Crystal	Space group	System	Method	Remark	Result	experimental value
PbAt2	-	sheet, two layers, parallel, At over a deeper At	r2SCAN+rVV10	-	unit-cell parameter a 4.609 Å; mean nearest-neighbour distance 3.313 Å; thickness excluding van der Waals radii 11.21 Å; distance between the centres of the two layers 7.261 Å	-
Nb<sub>2</sub>Fe	I4/mcm	-	r2SCAN	-	unit-cell parameter a 5.995 Å; lattice constant c 5.184 Å; mass per unit volume 8.615 g/cm3; mean nearest-neighbour distance 2.588 Å; average bond length from Fe to its 10 closest atoms 2.589 Å	-
Co<sub>2</sub>PtNi<sub>3</sub>	Amm2	-	PBEsol	-	unit-cell parameter a 4.067 Å; unit-cell parameter b 2.570 Å; lattice constant c 13.01 Å; mass per unit volume 11.94 g/cm3; mean nearest-neighbour distance 2.448 Å; average bond length from Ni to its 12 closest atoms 2.517 Å	-
AuIn	Pnma	-	r2SCAN	-	unit-cell parameter a 7.010 Å; unit-cell parameter b 3.870 Å; lattice constant c 6.268 Å; mass per unit volume 12.18 g/cm3; mean nearest-neighbour distance 2.814 Å; average bond length from Au to its 8 closest atoms 2.878 Å	-
CrRuFeGa	F-43m	-	PBEsol	-	unit-cell parameter a 5.797 Å; mass per unit volume 9.502 g/cm3; mean nearest-neighbour distance 2.510 Å; average bond length from Ga to its 8 closest atoms 2.510 Å	-
Ca2Sn2AsP	P4mm	-	r2SCAN	-	unit-cell parameter a 4.217 Å; lattice constant c 8.919 Å; mass per unit volume 4.434 g/cm3; mean nearest-neighbour distance 2.653 Å; mean nearest-neighbor distance d<sub>NN</sub>(Sn) 2.512 Å	-
BaHOBr	P6<sub>3</sub>mc	-	HSE06	-	unit-cell parameter a 4.476 Å; lattice constant c 11.00 Å; mass per unit volume 4.076 g/cm3; mean nearest-neighbour distance 1.929 Å; average bond length from Br to its 13 closest atoms 3.493 Å	-
Mn2CoSn	F-43m	-	PBEsol	doubtful	unit-cell parameter a 5.918 Å; mass per unit volume 9.216 g/cm3; mean nearest-neighbour distance 2.562 Å; average bond length from Sn to its 8 closest atoms 2.562 Å	a = 6.059 Å (polycrystal, powder XRD)
SrNi<sub>2</sub>Ge	Pmmn	-	r2SCAN	-	unit-cell parameter a 4.087 Å; unit-cell parameter b 6.599 Å; lattice constant c 5.654 Å; mass per unit volume 6.046 g/cm3; mean nearest-neighbour distance 2.534 Å; average bond length from Ge to its 6 closest atoms 2.386 Å	-
Au<sub>2</sub>Al	Pnma	-	r2SCAN	-	unit-cell parameter a 6.845 Å; unit-cell parameter b 3.238 Å; lattice constant c 8.925 Å; mass per unit volume 14.13 g/cm3; mean nearest-neighbour distance 2.649 Å; average bond length from Al to its 9 closest atoms 2.743 Å	-
Rh3Mg2In	P4/mmm	-	r2SCAN	-	unit-cell parameter a 3.138 Å; lattice constant c 9.343 Å; mass per unit volume 8.522 g/cm3; mean nearest-neighbour distance 2.703 Å; average bond length from Rh to its 8 closest atoms 2.711 Å	-
Fe<sub>4</sub>Al<sub>3</sub>Si	P4/mmm	-	PBEsol	-	unit-cell parameter a 2.807 Å; lattice constant c 11.32 Å; mass per unit volume 6.190 g/cm3; mean nearest-neighbour distance 2.421 Å; average bond length from Fe to its 8 closest atoms 2.438 Å	-